Computed values

With r2SCAN, we obtain for Ba2Zn4BiAs3 (space group #11) a formation energy of -0.74 eV per atom.

With r2SCAN+U, we obtain for LiV2O5 (space group #8) a density of 3.51 g/cm³ and an energy above competing phases of 34 meV/atom.

With r2SCAN+rVV10, we obtain for MoO3-II (space group P21/m) a volume of 12.3 Å³ per atom. Experimentally, MoO3 (Pnma) has a volume of 12.69 Å³/atom (diffraction).

Calculations on half-Heusler LiAlGe with r2SCAN yield a density of 3.33 g/cm³.

With r2SCAN+rVV10, we obtain for CsAu2Te (space group #166) a density of 7.54 g/cm³ and a cohesive energy of 3.04 eV/atom.

Calculations on LiMn2GaO6 (space group #146) with r2SCAN+U yield a formation energy of -2.03 eV per atom.

Calculations on double perovskite Dy2CoTiO6 with r2SCAN yield a volume of 11.2 Å³ per atom.

With r2SCAN+U, we obtain for BaWF6 (space group #12) (remark: the magnetic order is undecided) a net magnetic moment of 0.25 μB per atom.

With r2SCAN, we obtain for Cu3Rh4O8 (space group #12) a formation energy of -0.78 eV per atom.

Calculations on SrY2Se4 (space group #10) with HSEsol yield a net magnetic moment of 0.00 μB per atom.

Calculations on Ra2ZnSb2 (space group #72) with r2SCAN+rVV10 yield a calculated band gap of 0.76 eV.

With PBE, we obtain for Rb3LuCl6 (space group #167) a net magnetic moment of 0.00 μB per atom.

Calculations on Li2MnH5 (space group #63) (NSP calculation) with PBE yield a formation energy of -0.16 eV per atom.

With r2SCANh, we obtain for BaAc2SeF6 (space group #164) a volume of 18.8 Å³ per atom.

With r2SCAN+rVV10, we obtain for LaBiOS2 (space group P4/nmm) a net magnetic moment of 0.00 μB per atom.

With r2SCAN, we obtain for HfCo2 (space group #194) a formation energy of -0.25 eV per atom. Experimentally, HfCo2 (Fd-3m) has a formation enthalpy of -118 kJ/mol (by direct synthesis calorimetry).

Calculations on CrO (space group P42/mmc) with r2SCAN+U yield a volume of 11.8 Å³ per atom.

With r2SCAN, we obtain for EuIn4 (space group C2/m) a density of 7.34 g/cm³, an energy above competing phases of -8 meV/atom, a cohesive energy of 2.76 eV/atom and a states at Fermi level of 0.33 per eV per atom.

Calculations on OsGa (space group #221) (NSP calculation) with PBE yield a density of 15.26 g/cm³, a cohesive energy of 5.39 eV/atom and a states at Fermi level of 0.77 per eV per atom.

With r2SCAN, we obtain for Ca2Mn3Sb2O12 (space group #148) (remark: the magnetic order is undecided) a largest atomic moment of 4.12 μB, a magnetisation of 0.00 T and a lead of parallel spins over the best other order of -1 meV per magnetic atom.

Calculations on barium aluminum tantalate (Ba2AlTaO6) (space group #225) with PBE yield a formation energy of -2.99 eV per atom.

With PBE, we obtain for BaThO3 (space group Pnma) a density of 7.50 g/cm³, an energy above competing phases of -21 meV/atom and a cohesive energy of 6.86 eV/atom. In the lab, BaThO3 (phase not stated) shows a density of 7.66 g/cm³.

Calculations on (S2Cl2)(POCl3) (space group #1) with r2SCAN+D4 yield a net magnetic moment of 0.00 μB per atom.

With PBE, we obtain for Eu2Ge (space group #62) a density of 6.98 g/cm³, an energy above competing phases of -28 meV/atom, a cohesive energy of 3.15 eV/atom and a states at Fermi level of 0.40 per eV per atom.